DFT results

tetragonal Sn2HfTiO6 (P4/mmm) / DFT-PBEsol / ΔHf -2.37 eV per atom
AlB3N4 (Pmm2), at 0.5 GPa / rev-vdW-DF2 (remark: doubtful) / directionally averaged hole effective mass (harmonic mean) 1.138 m₀
monoclinic TaVS5 (Pm), pressurized to 3 GPa / DFT-PBEsol / longest center-to-vertex distance in the S coordination polyhedron 2.371 angstrom / volumetric strain -5.343 %
cubic Ca2OsH6 (Fm-3m), +2% (110) biaxial strain / DFT-PBE / frequency of the lowest Γ-point optical mode (negative values denote imaginary frequencies) 145.6 cm^-1
Cd2Zn3S4Se (R3m), at 1 GPa / DFT-r2SCAN / volumetric strain -1.429 %
stishovite (silica) / DFT-r2SCAN / relative energy E_rel (reference: P6222 structure) 132.4 meV per atom
orthorhombic TiWO5 (Pmn21), +1.5% (100) biaxial strain / DFT-PBE / CBM effective mass 0.81 m₀
fcc platinum / DFT-PBE / elastic stiffness c44 61.46 GPa / νH 0.400 / longitudinal sound speed in the polycrystalline material 3.933 km s⁻¹ / transverse sound velocity vt of the polycrystalline aggregate 1.604 km s⁻¹ / θD^el 216.3 K [experiment: C44 76.5 GPa (fcc), Poisson's ratio 0.39 (298 K), longitudinal speed of sound 3.96 km/s (298 K), transverse speed of sound 1.73 km/s (293 K), Debye temperature 225 K]
orthorhombic Ga4PAs2Sb (Amm2), uniaxial strain ∥ [010]: -1% / DFT-PBEsol / computed energy band gap 0.00 eV
MgZn3O4 (Pmm2), +0.8% uniaxial strain along [100] / DFT-HSE06 / computed direct gap Eg,dir 2.845 eV [experiment: Mg0.25Zn0.75O (alloy, wurtzite, P63mc): band gap 3.8 eV (film, 300 K, optical absorption)]
tetragonal Cd3SeTe2 (I-4m2), -1.6% (001) biaxial strain / bond-order (force field) / strain energy per atom 2.692 meV per atom / half-trace of the in-plane stress tensor (compression negative) -0.834 GPa
trigonal Ca2NH (calcium nitride hydride) (P-3m1), shear strain of +3% between the [11-20] and [1-100] directions / PET-OMAD-S (machine-learned potential) / frequency of the lowest Γ-point optical mode (negative values denote imaginary frequencies) 177.7 cm^-1